[LDA] GeZnO₂ (Pmma): formation enthalpy = -1.17 eV/atom
[vdW-DF-cx+U] marcasite-type OsAs₂: bulk elastic modulus = 180 GPa
[GGA-PBEsol] BaSrZr2O6 (Cmmm): structural energy difference relative to the Pmm2 form = -6.17 meV atom⁻¹
[GGA-PBE] Bi₂Sr₂O₄BrCl (Amm2), ε_biax = -0.75% in the (001) plane: first-shell Sr bond distance (max.) = 2.498 Å, out-of-plane strain normal to (001) = 0.583 %
[r²SCAN] SbFeO₂F₂ (C2/c), ε_biax = -1% in the (100) plane: atomic volume = 12.9 Å^3/atom; vs lab value: unstrained SbFeO2F2 (C2/c): volume = 13.15 Å³/atom (293 K, diffraction)
[GGA-PBEsol] RuTiO₃ (R3c): atomic volume = 10.0 Å^3/atom
[GGA-PBEsol] CuYLaS₄ (I4mm), at 5 GPa: DOS near EF (about ±0.2 eV) = 0.154 states/eV per atom
[LDA] HgMg₅S₆ (P3m1): calculated energy gap = 1.23 eV
[vdW-DF-cx] hexagonal NiSe, ε_biax = +2% in the (112̄0) plane: DOS near EF (about ±0.2 eV) = 0.664 states/eV per atom, strain energy Es = 4.425 meV atom⁻¹, mean in-plane stress σ∥ (positive = tensile) = 2.429 GPa
[r²SCAN] WTaTe₄, two-dimensional crystal, biaxial strain ε∥ = -1.5%: work function = 4.97 eV
[TPSS] Si₈CGe₇ (Amm2), +2% uniaxial strain parallel to [100]: DOS near EF (about ±0.4 eV) = 0.068 states/eV per atom
[GGA-PBE] GaScO₃ (R32): calculated Eg^dir = 3.702 eV
[r²SCAN] Nb₃TaP₄ (C2), +1.5% uniaxial strain parallel to [100]: atomic volume = 16.0 Å^3/atom
[GGA-PBEsol] scheelite-type HfGeO₄: conduction-band effective mass = 0.74 mₑ
[PBE0@PBE] AlGaIn₂O₆ (P6̄m2), +1% biaxial strain in (0001), no Poisson relaxation: calculated energy gap = 3.71 eV
[revPBE] PbPd₂V (Fm3̄m) (remark: not the ground state): magnetic moment per atom = 0.63 μ_B/atom
[HSE06@PBE] Sr2HgGa2O6 (R-3m), on the lattice of Ba2HgGa2O6: calculated Eg^dir = 2.057 eV
[GGA-PBEsol] FeMgO₂ (R3̄m), ε_biax = -1.6% in the (0001) plane: atomic volume = 9.3 Å^3/atom
[BLYP] Sc2In2GaN5 (R3m), +1.5% biaxial strain in the (0001) plane: conduction-band effective mass = 0.15 mₑ
[PET-OMat-S (machine-learned potential)] ScTaPd2Si2 (R3m): G_VRH = 48.42 GPa, Hill-averaged Young's modulus = 130.3 GPa, second-order elastic constant C11 = 218.2 GPa, second-order elastic constant C12 = 109.5 GPa, second-order elastic constant C13 = 95.52 GPa, second-order elastic constant C33 = 224.0 GPa
[GGA-PBE] Al₆WTi (C2/m): formation enthalpy = -0.29 eV/atom
[LDA (VWN)] CoCdO₂ (Pmmm): magnetic moment per atom = 0.00 μ_B/atom
[MACE-MPA-0 (machine-learned potential)] InPr₃O (Pm3̄m): speed of sound (longitudinal, polycrystalline) = 4.387 km/s, shear sound speed (polycrystalline) = 2.475 km/s, Debye temperature from elastic constants = 278.8 K
[PBE+D2] alpha-Si3N4 (P31c) (remark: doubtful: it includes the strain energy of another functional's geometry): formation enthalpy = -1.19 eV/atom; vs lab value: formation enthalpy = -828.9 kJ/mol, or -1.227 eV/atom (α)